DFT results

When ZnHgSe2 in No. 156 is calculated with PBE, the lattice parameter along the a axis is 4.222 Å, the c-axis length is 7.003 Å, the D_calc is 6.510 g/cc and the mean distance to the closest neighbouring atom is 2.546 Å.

We ran PBE+U on MnCs6O4 in No. 186 and found that its lattice parameter along the a axis is 10.27 Å and its c-axis length is 7.052 Å.

We ran PBEsol on TiVO4 in I-4m2 (+2.4% biaxial strain in the (110) plane) and found that its lattice parameter along the a axis is 3.742 Å, its c-axis length is 9.587 Å, its D_calc is 4.032 g/cc, its mean distance to the closest neighbouring atom is 1.918 Å, its smallest first-neighbour distance of vanadium is 1.909 Å and its first-shell V bond distance (max.) is 1.941 Å.

We ran PBEsol on LiSbTe2 in P-3m1 (-1% uniaxial strain along [0001]) and found that its lattice parameter along the a axis is 4.275 Å, its c-axis length is 6.899 Å, its D_calc is 5.838 g/cc, its mean distance to the closest neighbouring atom is 2.984 Å, its smallest first-neighbour distance of antimony is 3.068 Å and its first-shell Sb bond distance (max.) is 3.068 Å.

When GeSn4 in No. 166 (uniaxial [010] strain of +2.4%) is calculated with PBEsol, the lattice parameter along the a axis is 4.501 Å, the c-axis length is 55.09 Å, the D_calc is 5.548 g/cc, the mean distance to the closest neighbouring atom is 2.725 Å, the smallest first-neighbour distance of tin is 2.654 Å and the first-shell Sn bond distance (max.) is 2.837 Å.

When Al2GaB3N6 in No. 156 is calculated with r2SCAN, the lattice parameter along the a axis is 2.861 Å, the c-axis length is 14.10 Å, the D_calc is 3.990 g/cc, the mean distance to the closest neighbouring atom is 1.658 Å, the smallest first-neighbour distance of aluminum is 1.799 Å and the first-shell Al bond distance (max.) is 1.879 Å.

When CdI2-type FeBr2 in P-3m1 (-0.5% uniaxial strain along [11-20]) is calculated with rev-vdW-DF2, the lattice parameter along the a axis is 3.673 Å, the c-axis length is 6.222 Å, the D_calc is 4.942 g/cc, the mean distance to the closest neighbouring atom is 2.599 Å, the smallest first-neighbour distance of bromine is 2.599 Å and the first-shell Br bond distance (max.) is 2.604 Å. Experimentally, unstrained FeBr2 (C6, P-3m1) has a = 3.748 Å. Experimentally, unstrained FeBr2 (CdI2 type, P-3m1) has a density of 4.64 g/cm³.

When Cu2AuCl3 in No. 36 is calculated with PBEsol, the lattice parameter along the a axis is 3.829 Å, the b-axis length is 21.10 Å, the c-axis length is 5.796 Å, the D_calc is 6.104 g/cc and the mean distance to the closest neighbouring atom is 2.293 Å.

We ran PBEsol on stannite-type copper zinc germanium selenide and found that its lattice parameter along the a axis is 5.562 Å, its c-axis length is 11.10 Å, its D_calc is 5.620 g/cc, its mean distance to the closest neighbouring atom is 2.389 Å, its smallest first-neighbour distance of germanium is 2.422 Å and its first-shell Ge bond distance (max.) is 2.422 Å. When it is measured, a = 5.611, c = 11.051 Å (295 K, X-ray powder diffraction) and the density is 5.48 g/cm³ (stannite, pycnometry).

When GaInAsSb in No. 156 (at 1.5 GPa) is calculated with PBEsol, the lattice parameter along the a axis is 4.262 Å, the c-axis length is 7.031 Å, the D_calc is 5.725 g/cc, the mean distance to the closest neighbouring atom is 2.532 Å and the average distance from the As site to its 4 nearest neighbors is 2.574 Å.

We ran PBE+D3(BJ) on MoTaSe4 in No. 187 and found that its lattice parameter along the a axis is 3.363 Å, its c-axis length is 12.45 Å, its D_calc is 8.072 g/cc, its mean distance to the closest neighbouring atom is 2.561 Å, its smallest first-neighbour distance of tantalum is 2.580 Å and its first-shell Ta bond distance (max.) is 2.580 Å.

When ScAl2B5N8 in Cm is calculated with r2SCAN, the lattice parameter along the a axis is 9.722 Å, the b-axis length is 5.660 Å, the c-axis length is 4.913 Å, the D_calc is 3.477 g/cc, the mean distance to the closest neighbouring atom is 1.655 Å and the lattice parameter β (conventional cell) is 110.6 deg.

When In2Pt8Te in No. 123 ((001)-plane biaxial strain: -1.5%) is calculated with PBEsol, the lattice parameter along the a axis is 3.952 Å, the c-axis length is 11.76 Å, the D_calc is 17.34 g/cc, the mean distance to the closest neighbouring atom is 2.748 Å, the smallest first-neighbour distance of platinum is 2.693 Å and the first-shell Pt bond distance (max.) is 2.843 Å.

When AlYSc2O6 in No. 187 (at 16 GPa) is calculated with LDA, the lattice parameter along the a axis is 3.361 Å, the D_calc is 4.561 g/cc, the mean distance to the closest neighbouring atom is 1.953 Å and the average distance from the Y site to its 5 nearest neighbors is 2.030 Å.

When Ti2ZrHfSi4 in No. 6 ((010)-plane biaxial strain: +1.5%) is calculated with PBEsol, the lattice parameter along the a axis is 5.198 Å, the b-axis length is 3.658 Å, the c-axis length is 6.811 Å, the D_calc is 6.126 g/cc, the mean distance to the closest neighbouring atom is 2.534 Å and the smallest first-neighbour distance of hafnium is 2.644 Å.

We ran PBEsol on tetragonal rutile vanadium dioxide (uniaxial [001] strain of +2%) and found that its lattice parameter along the a axis is 4.528 Å, its c-axis length is 2.872 Å, its D_calc is 4.678 g/cc, its mean distance to the closest neighbouring atom is 1.921 Å, its smallest first-neighbour distance of oxygen is 1.921 Å and its first-shell O bond distance (max.) is 1.924 Å. Experiment gives unstrained VO2 (C4 (rutile type), P42/mnm) a density of 4.65 g/cm³. Experiment gives unstrained VO2 (rutile, P42/mnm) a = 4.556, c = 2.86 Å (high-temperature form).